Computed values

osbornite (TiN)
functional: DFT-PBEsol
mean atomic volume: 9.3 Å³/atom
observed: volume 9.49 Å³/atom (diffraction)

PbTiCSn (space group Pmm2)
functional: PBE+D3(BJ)
unit-cell parameter a: 3.486 angstrom
b lattice parameter: 3.531 angstrom
c-axis length: 7.057 angstrom
D_calc: 7.375 g cm⁻³
mean nearest-neighbour distance: 2.271 angstrom
shortest center-to-vertex distance in the Sn coordination polyhedron: 2.152 angstrom